SevenNet-0 (machine-learned potential) gives TiZrCN (P4/mmm) (uniaxial strain ∥ [100]: +3%) a lowest zone-center optical phonon frequency (negative if imaginary) of 147.6 1/cm. PBE+D3 gives rutile SnO2 (P42/mnm) (-2% uniaxial strain along [100]) an electron effective mass m* of 0.17 m0. As measured, unstrained SnO2 (P42/mnm) has an electron mass of 0.3 m_e (density-of-states). PBEsol gives HfTiV2O8 (Cmm2) (under biaxial strain of -1% in the (010) plane) a magnetic moment of 0.17 Bohr magnetons per atom. r2SCAN gives Pb2FeNbO6 (Pmm2) (ferromagnetic (100) sheets with alternating magnetization) (remark: doubtful: it includes the strain energy of another functional's geometry) a ΔE relative to the FM-initialized calculation of -419.6 meV per Fe atom. PW91 predicts that WPF (P-6m2) has a density of electronic states g(E) within roughly 0.2 eV on either side of the Fermi level of 0.913 states/eV per atom. r2SCAN gives nickel monosilicide (Pmmn) a bulk modulus of 184 GPa. In the lab, NiSi (Pmmn) shows a bulk modulus of 162 GPa (powder, 300 K, diamond anvil cell XRD to 44 GPa). GFN1-xTB (tight binding) gives W3MoSe12 (P4) (at 4 GPa) a computed electronic band gap of 0.22 eV. MACE-MPA-0 (machine-learned potential) gives Pb2BiTaO6 (Pmna) a volume of 15.7 A^3/atom. r2SCAN predicts that cotunnite-type calcium fluoride (uniaxial strain ∥ [010]: -3%) (remark: doubtful) has a harmonic average of the effective mass of holes over crystal directions of 2.397 m0. PBEsol gives AgYOS (Pmm2) a harmonic average of the effective mass of holes over crystal directions of 1.034 m0, an arithmetic mean of the Voigt and Reuss shear moduli of 37.31 GPa, a VRH Young's modulus of 96.40 GPa, a νH of 0.292 and a longitudinal sound velocity vl (polycrystalline) of 4.723 km/s. MACE-MPA-0+D3(BJ) (machine-learned potential) gives MgCd2ZnSe4 (P3m1) (remark: without LO-TO splitting) a highest optical phonon frequency at Γ of 300 1/cm. r2SCAN predicts that lanthanum scandate (C2/m) (-1.5% biaxial strain in (100), no Poisson relaxation) has a mean nearest-neighbour distance of 2.089 Å, a minimum first-shell coordination distance d_min of Sc of 1.981 Å and a d_max from Sc to its first coordination shell of 2.216 Å.